## orthorhombic gadolinium titanium niobium oxide (GdTiNbO6) (Pna21)
r2SCAN meta-GGA results
bulk modulus B_0: 185 GPa

## Al3BS6 (Pc)
r2SCAN meta-GGA results
bulk modulus B_0: 44 GPa

## monoclinic niobium chromium carbide (Nb2Cr2C3) (C2/m)
r2SCAN meta-GGA results
bulk modulus B_0: 229 GPa

## orthorhombic hafnium manganese boride (HfMnB4) (Cmmm)
r2SCAN meta-GGA results
bulk modulus B_0: 237 GPa

## triclinic magnesium tungsten oxide (MgWO4) (P-1)
r2SCAN meta-GGA results
bulk modulus B_0: 19 GPa
expt.: MgWO4 (wolframite, P2/c): bulk modulus 160 GPa (powder, high-pressure x-ray diffraction)

## monoclinic La4Ni5Cu2 intermetallic (P2/m)
r2SCAN meta-GGA results
bulk modulus B_0: 71 GPa

## rhombohedral hafnium aluminum carbide (Hf3Al4C6) (R-3m)
r2SCAN meta-GGA results
bulk modulus B_0: 205 GPa

## trigonal O26P2W7 (P321)
r²SCAN+U results
bulk modulus B_0: 43 GPa